Simulation summary

PdPt6Mg (Fm-3m, #225), neutral point defect H_i, 32-atom cell; OFR2; DOS near EF (about ±0.4 eV) 0.944 states/eV per atom
PbSe2 (I4/mcm); r2SCAN meta-GGA; a-axis length 6.474 Å; c-axis lattice parameter 7.810 Å; vs lab value: a = 6.427, c = 7.703 Å (powder X-ray diffraction)
In2AgSbTe2 (I-4m2, #119); PET-OMat-S (machine-learned potential); GH 14.08 GPa; Hill-averaged Young's modulus 37.43 GPa; ν_VRH 0.329; longitudinal sound velocity vl (polycrystalline) 3.153 km/s; shear sound speed (polycrystalline) 1.592 km/s; Debye temperature from elastic constants 161.6 K
Pd7Ru (Fm-3m, #225), point defect Mn_Ru, 1 in 4; DFT-LDA (remark: doubtful: the run may have ended in a false, metastable or unconverged electronic or spin state); DOS near EF (about ±0.4 eV) 1.676 states/eV per atom; total spin moment ms of the cell 0.001 Bohr magnetons; largest atomic spin magnetic moment 0.001 Bohr magnetons
Ga2In3As5 (C2, #5); r2SCAN+D3(BJ); me* 0.03 m0; vs lab value: Ga0.4In0.6As (alloy, F-43m): electron mass = 0.038 m_e (300 K, n-type, n = 1e18 to 1e19 cm-3, infrared reflectivity)
ZnCa2SrN (P4/mmm, #123), neutral point defect V_Zn, 30-atom cell; HSE06 hybrid DFT; DOS near EF (about ±0.4 eV) 0.539 states/eV per atom
RaLi2SiS4 (100) surface (I-42m, #121), 9.9 Å film; N12; ionisation energy 5.62 eV
SrCaCuN (Cmcm); HSE06 hybrid DFT; mean atomic volume 21.7 Å3/atom
Ti2Te (C2/m); vdW-DF-C09; DOS near EF (about ±0.4 eV) 1.007 states/eV per atom
LaYBiTe (R3m); DFT (PBEsol); lowest zone-center optical phonon frequency (negative if imaginary) 101.6 cm-1
Zr2ScMg3 (C2/m, #12); r2SCAN meta-GGA; a-axis length 20.01 Å; unit-cell edge length b 3.156 Å; c-axis lattice parameter 10.13 Å
BiPd9Ca2 (P4/mmm, #123), neutral point defect V_Pd (site 3 of 4), 24-atom cell, from the pure elements; HSE06 hybrid DFT (remark: doubtful: it includes the strain energy of another functional's geometry); E_form 1.28 eV
Cu4PtCo (10-10) surface (P-3m1, #164), 4.5 Å film; PBEsol+DMFT; maximum dynamically screened moment of a d shell in the paramagnetic state 1.540 Bohr magnetons; instantaneous d-shell moment (maximum over sites) 1.855 Bohr magnetons; quasiparticle mass enhancement 4.266
hexagonal NdH3O3, neutral point defect V_Nd, 28-atom cell; r2SCAN meta-GGA (remark: doubtful: the cell isn't fully relaxed); DOS near EF (about ±0.4 eV) 0.424 states/eV per atom; spin polarisation near the Fermi level 90.84 %; total spin moment ms of the cell 6 Bohr magnetons; largest atomic spin magnetic moment 2.618 Bohr magnetons
Sn3Si3N8 (Imm2, #44); rev-vdW-DF2; mh* (harmonic average over directions) 0.733 m0
IrMg6 (Cmcm, #63), neutral point defect C_i, 42-atom cell, Ir-rich; HSE06 hybrid DFT (remark: doubtful: it includes the strain energy of another functional's geometry); E_form 1.48 eV